First-principles data

According to r²SCAN, substitutional Fe on the Al site (Fe_Al) in Ti₃W₃Al₂C₄ [P3̄m1] (25% Fe doping) has a DOS near EF (about ±0.4 eV) of 0.359 states/eV per atom, a degree of spin polarisation around EF of -0.78 %, a total spin moment ms of the cell of 2.093 μB and a maximum site-projected spin moment of 2.697 μB. At the GGA-PBEsol level, RuNbO₄ [Cmmm] shows a DOS near EF (about ±0.2 eV) of 0.689 states/eV per atom, a Voigt–Reuss–Hill shear modulus of 78.73 GPa and a polycrystalline Young's modulus (Hill) of 214.4 GPa. According to GGA-PBE, YAl3N4 [C2/m] has a cell volume per atom of 10.5 Å³ per atom. At the GGA-PBE level, a neutral Ge vacancy in GeSi2O6 [C2] (36-atom cell, from the pure elements) (remark: doubtful: it includes the strain energy of another functional's geometry) shows an E_form of 12.03 eV. When FeB (Pnma) is measured, the work function is 3.6 eV. At the DFT-LDA level, the (001) beta-FeB surface (film thickness 4.0 Å) shows an E_vac − EF of 4.90 eV. According to DFT-LDA, a substitutional Au atom (Au_Pt) in face-centered cubic Pt (1 of 27 replaced) has a DOS near EF (about ±0.4 eV) of 1.468 states/eV per atom. According to GGA-PBEsol, the (100) surface of TiNiGeV [Pmn21] (4.2 Å film) has an E_vac − EF of 4.64 eV. According to HSE06@PBE, a sheet of SnGeSe2 [Pmc21] (3 layers) has a calculated energy gap of 1.03 eV. At the GGA-PBEsol level, InGaAl₂O₆ [Cm] shows an E_f of -2.45 eV per atom. According to PBE+D3(BJ), a two-dimensional structure of InGaSSe [R3m] (2-layer slab) (remark: doubtful) has a VBM depth below vacuum of 6.19 eV. At the DFT-LDA level, the neutral O interstitial (Oᵢ) in Sc₂InN₃ [I4/mmm] (30-atom cell, chemical potentials of the pure elements) (remark: doubtful: it includes the strain energy of another functional's geometry) shows an E_form of -0.36 eV. According to r²SCAN, the neutral Ta self-interstitial (Taᵢ) in Ta [Im3̄m] (32-atom host supercell) has a maximum atomic displacement in the host lattice of 0.594 Å. When WS2 (R3m) is measured, the volume is 17.74 Å³/atom (diffraction). At the PBE+D3(BJ) level, 3R-WS₂ [R3m] shows a cell volume per atom of 17.4 Å³ per atom. At the r2SCAN+D3(BJ) level, a two-dimensional structure of Ga₂TeSe [P3̄m1] (2-layer slab) shows an EA of 3.77 eV. At the SevenNet-0 (machine-learned potential) level, a neutral vacancy on the O sublattice (V_O) (site 5 of 7) in Pb₄Ti₂Sb₂O₁₃ [Imm2] (42-atom cell, chemical potentials of the pure elements) shows an E_form of 3.03 eV. According to GGA-PBEsol, Al₅InAs₅P [Cm] (remark: doubtful: it includes the strain energy of another functional's geometry) has an E_f of -0.40 eV per atom.